Simulation summary

Compound & Symmetry & Case & Functional & Result & expt. \\
\hline
Ag₂HfS₃ & P31m & - & r²SCAN+rVV10 & average volume per atom 21.1 Å³/atom & Ag2HfS3 (Cmce): volume 20.21 Å³/atom (diffraction) \\
ErScNi & Pnma & (210) face, spin-restricted & r2SCAN meta-GGA & surface formation energy 1.29 J/m2 & - \\